DFT results

crystal  symmetry  case  functional  calculated band gap [eV]  experimental value
gallium aluminum nitride (GaAl₃N₄)  R3m, no. 160  -  DFT-HSE06  4.19  Al0.75Ga0.25N (alloy, wurtzite, P63mc): band gap 5.25 eV (film, 300 K, deep-UV photoluminescence)
Zr₅Ru₃ intermetallic  P4/mmm, no. 123  -  r²SCAN-L  0.00  -
Rb₂PdClF₂Br  Amm2, no. 38  -  GW (G₀W₀@r²SCAN)  4.48  -
ScRh3  Pm-3m  -  rVV10  0.00  -
BaRhAsO₆  P312, no. 149  using the BaRhSbO₆ cell parameters  HISS  2.38  -
beryllium mercury zinc telluride (BeHg₂ZnTe₄)  R3m, no. 160  ε_biax = +2.4% in the (10-10) plane, all other strains zero  DFT-HSE06  0.60  -
magnesium tungsten chloride (MgWCl₆)  R-3, no. 148  -  PBEsol+U  0.00  -
K₄IClBr₂  I-4, no. 82  -  evGW0@r²SCAN  7.15  -
KScGeBr₃Cl₃  P1, no. 1  -  DFT-HSE06  4.07  -
magnesium zinc oxide (MgZnO₂)  P-3m1, no. 164  -  PBE0  4.44  MgZnO2 (alloy, P63mc): band gap 4.5 eV (film)
K3Cu3P2  R-3m  at 1 GPa  DD-PBE0  2.17  -
calcium zirconium nitride (CaZrN₂)  R-3m, no. 166  under an applied pressure of 8 GPa  TASK  1.24  -